compound & space group & case & lab value & functional & remark & result \\
\hline
Ni(CO3)(O2) & P1 & - & - & r2SCAN+U+rVV10 & - & elastic constant C$_{11}$ 113 GPa; elastic constant C$_{12}$ 39.0 GPa; elastic constant C$_{13}$ 12.5 GPa; elastic constant C$_{22}$ 154 GPa; elastic constant C$_{23}$ 14.1 GPa; elastic constant C$_{33}$ 30.6 GPa \\
orthorhombic Y$_{3}$ZnGa & Cmcm, No. 63 & - & - & r2SCAN & - & EFG V$_{zz}$ (Zn) -0.69 ×10²¹ V/m²; Zn quadrupolar asymmetry parameter η$_{Q}$ 0.01; absolute value of the nuclear quadrupole coupling constant of zinc 2.04 MHz; highest nuclear quadrupole resonance frequency of zinc 0.612 MHz; Ga quadrupolar asymmetry parameter η$_{Q}$ 0.01 \\
hexagonal Ca$_{3}$AuIn$_{3}$Si$_{2}$ & P$\bar{6}$2m, No. 189 & 197Au Mössbauer spectrum & - & r2SCAN & - & nuclear quadrupole splitting of Au 0.11 mm/s; EFG V$_{zz}$ (Au) 1.01 ×10²¹ V/m²; Au quadrupolar asymmetry parameter η$_{Q}$ 0.00 \\
monoclinic Sr$_{3}$Ir$_{2}$O$_{7}$ & P2/c, No. 13 & - & - & r2SCAN & - & magnitude of m$_{s}$(Ir) with SOC 0.16 μ_B \\
orthorhombic Tl$_{2}$MnCl$_{3}$F & Immm, No. 71 & - & - & r2SCAN + spin-orbit coupling & - & Mn orbital moment for magnetization along the c axis 0.003 μ_B; m$_{orb}$(Mn) for M ∥ [1 0.02 0] 0.004 μ_B \\
Mn3Pd3Pt2 & Cmmm & - & - & r2SCAN + spin-orbit coupling & - & Pt orbital moment for magnetization along the c axis -0.004 μ_B \\
kesterite Cu2ZnGeS4 & I-4 & on the r2SCAN structure & band gap = 2.25 eV (single crystal, spectroscopic ellipsometry at room temperature) & G0W0 from r2SCAN & - & calculated minimum direct energy gap 1.86 eV \\
orthorhombic Ni$_{6}$Rh$_{5}$Pt & Immm, No. 71 & - & - & r2SCAN + spin-orbit coupling & - & μ$_{orb}$ of Pt (spins ∥ b) 0.102 μ_B \\
Cu2MnSnTe3S & Cm & - & - & r2SCAN+rVV10 & - & S a-axis RMS displacement at 298 K 0.110 Å; rms vibrational amplitude of S in the b direction at 298 K 0.116 Å; root-mean-square displacement of sulfur along the c axis at 298 K 0.109 Å \\
Fr4CrTe4 & I-42m & - & - & r2SCAN + spin-orbit coupling & - & magnetocrystalline anisotropy K 0.062 MJ/m³; MAE 0.17 meV per magnetic atom \\
orthorhombic Rh$_{8}$Zn$_{5}$B$_{4}$ & Cmmm, No. 65 & holes & - & r2SCAN + spin-orbit coupling & The undoped crystal's own electrons and holes change the coefficient by 10 μV/K or more up to 10²¹ per cm³ at 300 K, up to 10²¹ at 600 K and up to 10²¹ at 900 K, and the second set's often at heavier doping and lower temperature too. Those values hang on the overlap, and on giving electrons and holes the same relaxation time. r2SCAN can close a real gap & 600 K Seebeck coefficient when doped to 1e+21 carriers per cubic centimeter 6 uV/K \\
Er/AlGaSb$_{2}$ (001) Schottky contact & - & - & - & r2SCAN with HSE06 band edges & this method failed a lab check: a barrier's change between two contacts on one III–V crystal; this method failed a lab check: a barrier's change between two nitrides or other such compounds on Si or Ge; 4f levels left out & electron injection barrier 0.01 eV \\
rhombohedral lanthanum aluminate & R$\bar{3}$c, No. 167 & $\mathrm{V_{O}}$-mediated $\mathrm{F_{O}}$ diffusion, charge state +1 & - & r2SCAN & only the highest hops were relaxed with spin polarisation & energy barrier for migration in at least the [0 1 0] direction 2.92 eV \\
orthorhombic NbRuB & Pmma, No. 51 & - & - & r2SCAN & - & lowest bare plasma energy over all polarisations 1.97 eV \\
Zr3AuZn8 & R3m & - & - & r2SCAN & - & EFG V$_{zz}$ (Au) -0.61 ×10²¹ V/m²; Au quadrupolar asymmetry parameter η$_{Q}$ 0.00; absolute value of the nuclear quadrupole coupling constant of gold 8.13 MHz; highest nuclear quadrupole resonance frequency of gold 4.07 MHz \\
AgHg2BS4 & Pmn21 & - & - & r2SCAN & - & B a-axis RMS displacement at 298 K 0.102 Å; rms vibrational amplitude of B in the b direction at 298 K 0.097 Å; root-mean-square displacement of boron along the c axis at 298 K 0.097 Å; S a-axis RMS displacement at 298 K 0.119 Å; rms vibrational amplitude of S in the b direction at 298 K 0.128 Å; root-mean-square displacement of sulfur along the c axis at 298 K 0.110 Å \\
tetragonal Ti$_{12}$NiIn$_{3}$ & P4/mmm, No. 123 & - & - & r2SCAN & - & V/N 18 Å^3/atom \\
orthorhombic Ag$_{2}$GeSiTe$_{4}$ & Fmm2, No. 42 & - & - & r2SCAN+rVV10 shifted to the HSE06 gap & - & 589 nm absorption coefficient due to k-conserving transitions 27 per μm \\
orthorhombic BaCaMgBi$_{2}$ & Cmc2$_{1}$, No. 36 & holes & - & HSE06 + spin-orbit coupling & - & 900 K Seebeck coefficient when doped to 1e+18 carriers per cubic centimeter 0 uV/K \\
tetragonal Sr$_{2}$Pt$_{3}$AuAl$_{4}$ & P$\bar{4}$m2, No. 115 & - & - & r2SCAN & - & absolute value of the nuclear quadrupole coupling constant of gold 249 MHz; highest nuclear quadrupole resonance frequency of gold 124 MHz \\
monoclinic lithium iridate & C2/c, No. 15 & - & - & r2SCAN shifted to the HSE06 gap & - & static refractive index n(0) 2.65; high-frequency dielectric constant 7.05; index of refraction at 589 nm 3.24; long-wavelength refractive-index anisotropy 0.496; Δn(589 nm) 1.700; photon energy hν at the 1 per micron onset of direct absorption 1.73 eV \\
CaYO2(O2) & Cm & - & - & GW (G0W0 from r2SCAN) & - & calculated minimum direct energy gap 2.46 eV; calculated E$_{gap}$ with SO coupling 2.38 eV \\
tetragonal copper(I) azide & I4$_{1}$/amd, No. 141 & - & CuN3 (I41/a): band gap = 4.17 eV & GW (G0W0 from r2SCAN) & - & calculated minimum direct energy gap 2.24 eV; calculated E$_{gap}$ with SO coupling 2.23 eV; calculated lowest direct energy gap with spin–orbit effects 2.23 eV \\
orthorhombic ZrFeAl & Imma, No. 74 & - & - & r2SCAN + spin-orbit coupling & - & magnetocrystalline anisotropy K 0.23 MJ/m³; MAE 0.070 meV per magnetic atom; anisotropy field B$_{a}$ 1.7 T; hardness parameter κ 1.61; BH_max limit 22 kJ/m³ \\
tetragonal Nb$_{3}$Ru$_{5}$B$_{2}$ & P4/mbm, No. 127 & electrons & - & r2SCAN + spin-orbit coupling & The undoped crystal's own electrons and holes change the coefficient by 10 μV/K or more up to 10²¹ per cm³ at 300 K, up to 10²¹ at 600 K and up to 10²¹ at 900 K, and the second set's often at heavier doping and lower temperature too. Those values, of which some even have their sign reversed, hang on the overlap, and on giving electrons and holes the same relaxation time. r2SCAN can close a real gap & maximum S²σ/τ at 900 K 0.010 ×10¹⁰ W/(m K² s) \\
rhombohedral PuNCl & R$\bar{3}$m, No. 166 & - & - & r2SCAN+rVV10 & - & average Bader charge of Pu 2.13 e; average Bader charge of N -1.46 e; average Bader charge of Cl -0.67 e \\
orthorhombic V$_{5}$Co & Cmmm, No. 65 & - & - & r2SCAN & - & B$_{0}$ 187 GPa \\
P63/mmc CuS(0001) on P-4m2 AlInP2(112) [zincblende (110)] & - & - & - & r2SCAN+rVV10 & - & shortest interatomic distance across the interface 2.17 Å; interface dipole 1.01 eV \\
hexagonal La$_{3}$FeGa$_{5}$ & P$\bar{6}$2m, No. 189 & - & - & r2SCAN & - & asymptotic Curie temperature -259 K \\
tetragonal MgPt$_{2}$Au & P4/mmm, No. 123 & 197Au Mössbauer spectrum & - & r2SCAN & - & nuclear quadrupole splitting of Au -1.32 mm/s; EFG V$_{zz}$ (Au) -12.5 ×10²¹ V/m²; Au quadrupolar asymmetry parameter η$_{Q}$ 0.00 \\
rhombohedral platinum disulfide & R$\bar{3}$m, No. 166 & - & - & r2SCAN+rVV10 and r2SCAN & - & hole polaron effective mass 1.2 m_e \\
monoclinic PtAu$_{5}$ & C2/m, No. 12 & - & - & r2SCAN & - & EFG V$_{zz}$ (Pt) -4.29 ×10²¹ V/m²; Pt quadrupolar asymmetry parameter η$_{Q}$ 0.25 \\